According to DFT-HSE06, Pb2Se3 [R-3c] (remark: doubtful: the cell's symmetry or starting geometry may have kept it from a lower structure) has a computed energy gap of 0.00 eV.

At the DFT (LDA) level, tetragonal Co3ZrSc2 [P4/mmm, tetragonal] (remark: doubtful) shows a V/N of 14.4 Å3/atom.

At the PET-OMat-S (machine-learned potential) level, rhombohedral IrFe2B3 [R32, rhombohedral] shows a stiffness matrix element C44 of 185.8 GPa, a ν_VRH of 0.284, an isotropic aggregate VP of 6.805 km/s, a transverse sound velocity vt of the polycrystalline aggregate of 3.737 km/s and a Debye temperature from elastic constants of 594.5 K.

According to rMS-RPBEl, monoclinic Si [C2/m, monoclinic] (biaxial ε∥ = +1.2%, (010) plane) has a computed minimum vertical band gap of 1.037 eV. In experiments on unstrained Si (diamond, Fd-3m), the smallest direct gap is 3.35 eV (0 K, at zone centre).

At the LDA (VWN) level, MoSi2-type Ti2Pd [I4/mmm] (+0.75% shear strain between [100] and [001]) shows a density of states within about 0.2 eV of the Fermi energy of 0.658 states/eV per atom and an average Fermi velocity of 4.047 10⁵ m/s.

According to DFT-PBEsol, monoclinic In2MgSe2Te2 [C2, monoclinic] (biaxial ε∥ = -3.6%, (001) plane) has a V/N of 30.1 Å3/atom.

At the DFT-HSE06 level, monoclinic Al4CuNi2 [C2/m, monoclinic] shows a formation energy of -0.31 eV atom⁻¹.

At the DFT-r2SCAN level, orthorhombic La2SbTe [Cmme, orthorhombic] shows a density of states within about 0.4 eV of the Fermi energy of 0.494 states/eV per atom, a Hill shear modulus of 30.32 GPa, an isotropic Young's modulus in the Voigt–Reuss–Hill (VRH) scheme of 77.13 GPa, a ν_VRH of 0.272, an isotropic aggregate VP of 3.923 km/s and a transverse sound velocity vt of the polycrystalline aggregate of 2.195 km/s.

At the LDA+U level, FeN [I4/mmm] shows a density of states within about 0.4 eV of the Fermi energy of 0.459 states/eV per atom and a largest single-site spin moment (m_max) of 3.839 μB.

According to DFT-r2SCAN, orthorhombic Sc3SiS2 [Immm, orthorhombic] (biaxial ε∥ = +0.5%, (001) plane) has a V/N of 18.8 Å3/atom.

According to r²SCAN+rVV10, tetragonal PdIrScB2 [I-4m2, tetragonal] (at the lattice parameters of ScIrCoB2) has a density of states within about 0.2 eV of the Fermi energy of 0.279 states/eV per atom.

According to DFT-PBEsol, Ca3Hg3As2Sb [P-62m] (remark: doubtful: the cell is unstable against strain in DFT) has a stiffness matrix element C44 of 3.13 GPa, a ν_VRH of 0.443, an isotropic aggregate VP of 2.834 km/s, a transverse sound velocity vt of the polycrystalline aggregate of 0.906 km/s and a Debye temperature from elastic constants of 105.4 K.

At the rev-vdW-DF2 level, orthorhombic SnSTe [Aem2, orthorhombic] shows a density of states within about 0.2 eV of the Fermi energy of 0.393 states/eV per atom.

At the DFT-PBEsol level, tetragonal perovskite SnSrO3 (under 3 GPa pressure) shows a median optical excitation energy of 8.747 eV.

According to DFT-r2SCAN, rhombohedral MnLa2CaO6 [R-3, rhombohedral] has a bulk modulus of 140 GPa.

According to DFT-PBEsol, orthorhombic ordered Mg0.5Hg0.5Te [Pmn21, orthorhombic] has an energy per atom referenced to the I-42d atomic arrangement of -2.645 meV atom⁻¹.

According to MS-PBEl, cubic InLa6Se8 [Fm-3m, cubic] has a density of states within about 0.4 eV of the Fermi energy of 0.396 states/eV per atom.

At the WC level, rhombohedral AlLuB2O6 [R-3, rhombohedral] shows a me* of 1.37 m_e.

According to r²SCAN+D3(BJ), monoclinic Sn2NbS6 [C2/m, monoclinic] (under uniaxial strain of +3% in the [001] direction) has a maximum first-shell bond length around niobium of 2.501 angstrom and a ⟨ε⊥⟩ of -0.618 %.

According to rev-vdW-DF2, monoclinic Se [C2/c, monoclinic] (under 8 GPa pressure) has a V/N of 21.8 Å3/atom. Experimentally, Se (P21/c) at ambient pressure has a volume of 28.47 Å³/atom (173 K, diffraction).

According to DFT-r2SCAN, orthorhombic SnHg2Cu4GeS8 [Amm2, orthorhombic] (remark: doubtful: the gap is so narrow that the bands may be crossed or inverted) has a computed energy gap of 0.14 eV.

According to PBEsol+DMFT, tetragonal Rh8Fe2ScZrMg4 [I4/mmm, tetragonal] has a largest paramagnetic-state d-shell local moment at long times of 2.984 μB and a largest unscreened (instantaneous) d-shell local moment of 3.114 μB.

At the BEEF-vdW level, trigonal VW3Se3Te5 [P3m1, trigonal] shows a magnetic moment of 0.07 μB per atom.

According to SevenNet-l3i5 (machine-learned potential), trigonal TiHf3C2O2 [P-3m1, trigonal] has a lowest zone-center optical phonon frequency (negative if imaginary) of 19.66 cm⁻¹.

According to N12, AgCa2GaTe4 [I-42m] (remark: doubtful) has a reciprocal of the direction-averaged inverse hole effective mass of 2.465 m_e.

According to DFT-PBEsol, Li2CdSiSe2Te2 [Fmm2] has a Debye temperature from elastic constants of 186.0 K.

At the DFT (LDA) level, In4AlP4Sb [Imm2] (at 2 GPa) shows a computed energy gap of 0.36 eV.

According to MACE-MPA-0 (machine-learned potential), hexagonal AlCoSc3 [P63/mmc, hexagonal] has a bulk modulus of 69 GPa.

According to DFT-PBEsol, InAl5PAs5 [Pmm2] has a formation energy of -0.40 eV atom⁻¹.

According to DFT-HSE06, trigonal Ga4NPAs2 [P3m1, trigonal] has a density of states within about 0.2 eV of the Fermi energy of 0.039 states/eV per atom.

According to DFT-r2SCAN, chalcopyrite SnZnSb2 (under uniaxial strain of +3% in the [100] direction) has a c-axis lattice parameter of 12.56 angstrom, a mass density of 5.567 g/cm^3, an average nearest-neighbor distance of 2.703 angstrom, a smallest first-neighbour distance of tin of 2.841 angstrom, a maximum first-shell bond length around tin of 2.845 angstrom and a ⟨ε⊥⟩ of -0.937 %. When unstrained SnZnSb2 (chalcopyrite, I-42d) is measured, a = 6.273, c = 12.546 Å (298 K) and the density is 5.752 g/cm³ (X-ray).

According to DFT-r2SCAN, Sn2Te2Se [Cmc21] (-2.25% uniaxial strain along [100], other dimensions held) has a density of states within about 0.2 eV of the Fermi energy of 0.435 states/eV per atom.